Al1 N7 Sc3 Y3 in Cm / r²SCAN / mean distance from the Y site to its 6 nearest neighbours: 2.384 Å
ordered Cd<sub>0.5</sub>Zn<sub>0.5</sub>S in Cm, +1% uniaxial strain along [001], other dimensions held / LDA / mean electron effective mass: 0.14 m_e
La1 O8 Ta2 Y1 in P2, +1.6% biaxial strain in the (001) plane / PBE / hole mass (harmonic mean over directions): 2.598 m_e / energy relative to the unstrained cell: 3.778 meV/atom / mean in-plane stress, positive in tension: 3.001 GPa
MnOsSn in P63/mmc / PBE / net magnetic moment: 1.0 μB/atom
Ge1 S2 Sb2 Te2 in Cm / PET-OMat-S (machine-learned potential) / volume: 31 Å³/atom
Bi2MnNiO6 in P21/c / r²SCAN / calculated gap between filled and empty bands at the mesh's k-points, which can be wider than the band gap (0 if under 0.1 eV): 1.02 eV
Au1 Ni1 Sn8 in C222, -1% biaxial strain in the (001) plane / SevenNet-l3i5 (machine-learned potential) / energy relative to the unstrained cell: 0.870 meV/atom / mean in-plane stress, positive in tension: -0.585 GPa
Mo1 Te4 Ti1, isolated sheet, on the lattice of WMoTe4 / PBE / mean distance to the nearest neighbour: 2.749 Å / height between the outermost atoms: 3.670 Å / mean distance from the Ti site to its 8 nearest neighbours: 2.939 Å
AlN in F-43m / RPBE+D4 / volume: 10 Å³/atom; vs observed: AlN (P63mc): volume = 10.43 Å³/atom (diffraction)
S4 Sn1 Ta1, isolated sheet, +3% biaxial strain in its plane / PBEsol / mean distance to the nearest neighbour: 2.490 Å / height between the outermost atoms: 2.775 Å / shortest distance from Ta to its first shell of neighbours: 2.446 Å / longest distance from Ta to its first shell of neighbours: 2.490 Å
FeAl2F9 in P-3m1 / PBE+U / largest spin moment on one atom: 4.470 μB
Zr2Ti3N5 in C2/m, -1.5% biaxial strain in the (001) plane / LDA / volume: 10 Å³/atom
AlSb (aluminum antimonide) in P4/mmm / r²SCAN / formation energy: 0.3 eV/atom; vs observed: AlSb (zincblende, F-43m): formation enthalpy = -50.2 kJ/mol, or -0.26 eV/atom (300 K)
Cu2 Ni1 Sn1 in Pm, +1% uniaxial strain along [100] / r²SCAN / calculated band gap: 0.0 eV
Ge1 Nb1 Si3 V3 in Pm / PBE / calculated band gap: 0.0 eV
As2 Cd2 Sr1 in P-3m1 / PBEsol / lattice constant a: 4.441 Å / lattice constant c: 7.340 Å / density: 6.123 g/cm³ / mean distance to the nearest neighbour: 2.797 Å / shortest distance from Cd to its first shell of neighbours: 2.709 Å / longest distance from Cd to its first shell of neighbours: 2.815 Å; vs observed: a = 4.46, c = 7.42 Å